DFT results

WCo7 in Fm-3m / PET-OMat-S (machine-learned potential) / Hill shear modulus: 104.2 GPa / polycrystalline Young's modulus (Hill): 263.7 GPa / elastic stiffness coefficient c11: 262.8 GPa / elastic stiffness coefficient c12: 148.7 GPa / elastic stiffness coefficient c44: 155.9 GPa / Poisson's ratio (Voigt–Reuss–Hill average): 0.265
Cu3AsSe4 in Pm / r2SCAN / theoretical density: 5.566 g/cm3 / mean nearest-neighbor separation: 2.384 Å / length of lattice vector a: 6.450 Å / cell length b: 4.074 Å / lattice constant c: 6.602 Å / interaxial angle β in the conventional cell: 90.65 ° [lab value: Cu3AsSe4 (sphalerite): density 5.61 g/cm³ (experimental)]
Sr3MnFeO7 in Cmcm / r²SCAN+rVV10 (remark: not the ground state) / DOS near EF (about ±0.4 eV): 0.089 states/eV per atom / spin polarization P close to the Fermi level: 86.27 % / maximum local spin moment: 3.188 Bohr magnetons
Y2AuMg in Fm-3m / WC / DOS near EF (about ±0.2 eV): 0.867 states/eV per atom / mean magnitude of the group velocity on the Fermi surface: 3.297 10⁵ m/s
half-Heusler MgCuSb in F-43m, +3% isotropic strain within the (001) plane / r2SCAN / DOS near EF (about ±0.2 eV): 0.110 states/eV per atom / strain energy per atom: 12.29 meV per atom / mean biaxial stress (tension positive): 3.241 GPa
TiNb2WCo2 in I4mm, +1.5% isotropic strain within the (001) plane / SevenNet-0 (machine-learned potential) / strain energy per atom: 2.605 meV per atom / mean biaxial stress (tension positive): 1.933 GPa
SnGeTe3 in P-31m / optB88-vdW / formation enthalpy: -0.15 eV per atom
MoRuCo4 in F-43m / PBEsol / length of lattice vector a: 6.526 Å / mean Mo-site bond distance (CN = 16): 2.736 Å
PdPtLiZn in I4/mmm, lattice parameters set to PdPtAuZn values / r²SCAN+SOC / DOS near EF (about ±0.2 eV): 0.300 states/eV per atom
MnPtNiSn in F-43m, at 4 gigapascals / r2SCAN / calculated energy gap: 0.00 eV
In3Al2Sb3As2 in Cm, +2% isotropic strain within the (001) plane / r2SCAN / atomic volume: 30.5 Å³/atom
Ba4YSbSe8 in Cmmm / PBE0 / calculated energy gap: 0.99 eV
Yb2NiPdSb2 in P-4m2 / mBEEF (remark: 4f levels left out) / calculated energy gap: 0.00 eV
NbW2AgAl5 in C2, -0.5% isotropic strain within the (100) plane / r2SCAN / DOS near EF (about ±0.2 eV): 0.506 states/eV per atom / strain energy per atom: 0.446 meV per atom / mean biaxial stress (tension positive): -0.903 GPa
Li5HCl4 in I4/mmm, +2% uniaxial strain along [110] / PBEsol / atomic volume: 15.3 Å³/atom
Co5NiCu in I4mm / SevenNet-0 (machine-learned potential) / atomic volume: 11.1 Å³/atom
L12 Fe3Ga, collinear up-up-down state / HSE06 / DOS near EF (about ±0.2 eV): 0.426 states/eV per atom / spin polarization P close to the Fermi level: 10.09 % / maximum local spin moment: 3.107 Bohr magnetons [lab value: Fe3Ga (Fm-3m): ordered moment 1.7 μB (for Fe)]
ScCr2B6 in P6/mmm / PBEsol / bulk modulus B0: 250 GPa
ordered Si0.25Ge0.75 in P3m1, +3% (0001) biaxial strain, out-of-plane dimension fixed / r2SCAN / strain energy per atom: 22.50 meV per atom / mean biaxial stress (tension positive): 5.282 GPa
ordered Mo0.5W2.5Ta in Pm / MACE-MPA-0 (machine-learned potential) / Hill shear modulus: 126.6 GPa / polycrystalline Young's modulus (Hill): 337.1 GPa / Poisson's ratio (Voigt–Reuss–Hill average): 0.331 / polycrystalline P-wave velocity: 5.378 km s⁻¹ / transverse sound velocity vt of the polycrystalline aggregate: 2.703 km s⁻¹ / Debye temperature from elastic constants: 354.6 K
V3TaS2Se4Te2 in P3m1 / r²SCAN+D3(BJ) / calculated energy gap: 0.00 eV
NiFe2Se4 in C2/m, -2.25% isotropic strain within the (001) plane / r2SCAN (remark: doubtful) / lattice constant c: 6.266 Å / theoretical density: 6.720 g/cm3 / mean nearest-neighbor separation: 2.444 Å / shortest bond length from Fe to its first coordination sphere: 2.420 Å / longest Fe–neighbour distance in the first coordination sphere: 3.027 Å
CsCdCoH6 in P312, at 12 gigapascals / HSE06 (remark: doubtful) / average electron effective mass: 1.16 m_0
Hg4ZnSeTe4 in R3m, uniaxial [0001] strain of +1% / PBE0-1/3 / calculated energy gap: 1.02 eV
L11 PtCu, -1.6% isotropic strain within the (10-10) plane / OFR2 / atomic volume: 13.2 Å³/atom
Ag2Zn5Al in Pbam / PBEsol / atomic volume: 14.9 Å³/atom
Si2CN4 in Aea2, uniaxial [010] strain of +0.5% / GFN1-xTB (tight binding) (remark: doubtful) / mh* (harmonic average over directions): 2.682 m_0
TaPt5 in P-62m, on the lattice of TaAu5 / r2SCAN / mean nearest-neighbor separation: 2.866 Å / mean Pt-site bond distance (CN = 12): 2.907 Å
La2YCu3O6 in C2/m, +3% isotropic strain within the (001) plane / LDA (remark: doubtful) / average electron effective mass: 0.65 m_0
Pb2AlNbO6 in Fm-3m, uniaxially strained by +2.4% along [110], zero transverse strain / PBEsol (remark: doubtful) / average electron effective mass: 0.30 m_0
K3AlP2 in C2/c / PBEsol / lowest q = 0 optical phonon frequency ν_opt (minus sign if imaginary): 25.63 cm-1
InTe2 in C2/m / HSE06 (remark: doubtful: it includes the strain energy of another functional's geometry) / formation enthalpy: -0.20 eV per atom